Within r2SCAN, orthorhombic TiWO5 [Amm2] (biaxial ε∥ = +1.2%, (001) plane) is found to have a cell length a of 3.807 Å, a unit cell dimension b of 3.849 Å, a c of 12.63 Å, a crystallographic density Dx of 5.596 g cm⁻³, a mean nearest-neighbor separation of 1.895 Å and a shortest O nearest-neighbour distance of 1.808 Å. tetragonal tantalum dioxyfluoride (TaO2F) [P42/mmc] was studied in PBE, where its cell length a equals 3.977 Å, its c equals 7.767 Å, its crystallographic density Dx equals 6.269 g cm⁻³, its mean nearest-neighbor separation equals 1.965 Å, its shortest O nearest-neighbour distance equals 1.942 Å and its longest O–neighbour distance in the first coordination sphere equals 1.989 Å. Within rev-vdW-DF2, trigonal Si2SeCTe5 [P3m1] (at 1 GPa) is found to have a cell length a of 3.924 Å, a c of 16.19 Å, a crystallographic density Dx of 6.038 g cm⁻³, a mean nearest-neighbor separation of 2.716 Å, a shortest Te nearest-neighbour distance of 2.475 Å and a longest Te–neighbour distance in the first coordination sphere of 3.003 Å. cubic SrSnNbTiO6 [F-43m] was studied in PBE, where its cell length a equals 8.011 Å, its crystallographic density Dx equals 5.725 g cm⁻³, its mean nearest-neighbor separation equals 2.163 Å, its shortest Sn nearest-neighbour distance equals 2.832 Å and its longest Sn–neighbour distance in the first coordination sphere equals 2.832 Å. tetragonal Mn3O2F4 [P42/mnm] was studied in PBE+U, where its cell length a equals 4.879 Å and its c equals 9.413 Å. A sheet of HfTaTe4 was studied in PBE, where its cell length a equals 3.819 Å, its unit cell dimension b equals 6.630 Å, its mean nearest-neighbor separation equals 2.835 Å, its vertical height h between the lowest and highest atoms equals 3.632 Å, its shortest Hf nearest-neighbour distance equals 2.872 Å and its longest Hf–neighbour distance in the first coordination sphere equals 2.873 Å. Within r2SCAN, hexagonal Zr2Mo2C3Si [P63mc] (ε_[0001] = -1%, uniaxial) is found to have a cell length a of 3.215 Å, a c of 22.92 Å, a crystallographic density Dx of 7.097 g cm⁻³, a mean nearest-neighbor separation of 2.261 Å, a shortest Si nearest-neighbour distance of 2.572 Å and a longest Si–neighbour distance in the first coordination sphere of 2.809 Å. Within PBEsol, WMoO6 [Pmm2] is found to have a cell length a of 3.770 Å, a unit cell dimension b of 7.498 Å, a c of 3.945 Å, a crystallographic density Dx of 5.597 g cm⁻³, a mean nearest-neighbor separation of 1.820 Å and a shortest Mo nearest-neighbour distance of 1.720 Å. CsNdTe2 [R-3m] was studied in PBEsol (remark: not the ground state), where its cell length a equals 4.594 Å, its c equals 26.30 Å, its crystallographic density Dx equals 5.517 g cm⁻³ and its mean nearest-neighbor separation equals 3.306 Å. As measured, CsNdTe2 (R-3m) has a = 4.614, c = 26.539 Å (single crystal, single-crystal X-ray diffraction). Within PBEsol, orthorhombic Ti2W5 [Fmmm] (ε_[001] = -0.75%, uniaxial) is found to have a cell length a of 3.151 Å, a unit cell dimension b of 4.496 Å, a c of 30.89 Å, a crystallographic density Dx of 15.40 g cm⁻³, a mean nearest-neighbor separation of 2.703 Å and a shortest W nearest-neighbour distance of 2.697 Å. Within PBE, monoclinic CoNiSi2 [P21] (ε_[001] = -1%, uniaxial) is found to have a cell length a of 4.475 Å, a unit cell dimension b of 4.479 Å, a c of 4.424 Å, a crystallographic density Dx of 6.509 g cm⁻³, a mean nearest-neighbor separation of 2.336 Å and a shortest Si nearest-neighbour distance of 2.315 Å. Within PBEsol, tetragonal cesium perrhenate [I41/amd] is found to have a cell length a of 5.907 Å, a c of 14.65 Å, a crystallographic density Dx of 4.977 g cm⁻³ and a mean nearest-neighbor separation of 1.968 Å. In experiments on CsReO4 (orthorhombic H0_4, Pnma), the density is 4.99 g/cm³. Within LDA, orthorhombic barium titanate (biaxial ε∥ = +2%, (001) plane) is found to have a cell length a of 4.013 Å, a unit cell dimension b of 5.717 Å, a c of 5.561 Å, a crystallographic density Dx of 6.070 g cm⁻³, a mean nearest-neighbor separation of 2.068 Å and a shortest O nearest-neighbour distance of 1.870 Å. Experiment gives BaTiO3 (Amm2) a = 3.99, b = 5.669, c = 5.682 Å (diffraction, on the paper's own axes). Experiment gives unstrained BaTiO3 (tetragonal, P4mm) a density of 5.9988 g/cm³ (single crystal, 298 K). Within PBE, trigonal Zn2SSe [P3m1] is found to have a cell length a of 3.948 Å, a c of 6.484 Å, a crystallographic density Dx of 4.587 g cm⁻³, a mean nearest-neighbor separation of 2.392 Å, a shortest Zn nearest-neighbour distance of 2.360 Å and a longest Zn–neighbour distance in the first coordination sphere of 2.488 Å. rhombohedral CdZn2O3 [R3] (at 5 GPa) was studied in PBEsol, where its cell length a equals 5.721 Å, its c equals 16.12 Å, its crystallographic density Dx equals 6.349 g cm⁻³ and its mean nearest-neighbor separation equals 1.980 Å. monoclinic Zr2I3Br3 [Pm] (at 1 GPa) was studied in PBE+D3(BJ), where its cell length a equals 6.661 Å, its unit cell dimension b equals 6.257 Å, its c equals 6.886 Å, its crystallographic density Dx equals 5.257 g cm⁻³, its mean nearest-neighbor separation equals 2.764 Å and its shortest I nearest-neighbour distance equals 2.876 Å. cubic Li2AgSn [F-43m] (at 5 GPa) was studied in PBEsol, where its cell length a equals 6.327 Å, its crystallographic density Dx equals 6.305 g cm⁻³, its mean nearest-neighbor separation equals 2.740 Å, its shortest Ag nearest-neighbour distance equals 2.740 Å, its longest Ag–neighbour distance in the first coordination sphere equals 2.740 Å and its relative volume variation equals -7.320 %. Experimentally, Li2AgSn (F-43m) at ambient pressure has a = 6.552 Å (diffraction). Within PBE, orthorhombic KLiH2O2 [Amm2] (at 6 GPa) is found to have a cell length a of 3.528 Å, a unit cell dimension b of 3.691 Å, a c of 9.830 Å, a crystallographic density Dx of 2.077 g cm⁻³ and a mean nearest-neighbor separation of 1.344 Å. Within PBEsol, monoclinic HfNiSi4 [P2/c] (at 6 GPa) is found to have a cell length a of 5.644 Å, a unit cell dimension b of 4.738 Å, a c of 6.168 Å, a crystallographic density Dx of 7.038 g cm⁻³, a mean nearest-neighbor separation of 2.393 Å and a shortest Ni nearest-neighbour distance of 2.317 Å. Within r2SCAN, double perovskite LiSr2ReO6 [Fm-3m] (+3% uniaxial strain along [111]) is found to have a cell length a of 7.896 Å, a crystallographic density Dx of 6.270 g cm⁻³, a mean nearest-neighbor separation of 2.071 Å, a shortest Li nearest-neighbour distance of 2.076 Å, a longest Li–neighbour distance in the first coordination sphere of 2.076 Å and an average transverse strain of -0.588 %. MnNiF4 [P4/nbm] was studied in PBEsol, where its cell length a equals 5.091 Å, its c equals 5.109 Å, its crystallographic density Dx equals 4.756 g cm⁻³ and its mean nearest-neighbor separation equals 1.981 Å. Ba2AgO6I [Fm-3m] was studied in PBEsol, where its cell length a equals 8.418 Å, its crystallographic density Dx equals 6.742 g cm⁻³ and its mean nearest-neighbor separation equals 2.166 Å. hexagonal ZrNiAl [P-62m] (biaxial ε∥ = -3%, (0001) plane) was studied in PBEsol, where its cell length a equals 6.610 Å, its c equals 3.686 Å, its crystallographic density Dx equals 6.319 g cm⁻³, its mean nearest-neighbor separation equals 2.561 Å, its shortest Ni nearest-neighbour distance equals 2.455 Å and its longest Ni–neighbour distance in the first coordination sphere equals 2.713 Å. In experiments on unstrained ZrNiAl (P-62m), a = 6.915 Å (X-ray diffraction). orthorhombic HfWO5 [Pmn21] (at 4 GPa) was studied in r2SCAN, where its cell length a equals 3.810 Å, its unit cell dimension b equals 3.893 Å, its c equals 13.12 Å, its crystallographic density Dx equals 7.550 g cm⁻³, its mean nearest-neighbor separation equals 1.882 Å and its shortest W nearest-neighbour distance equals 1.768 Å.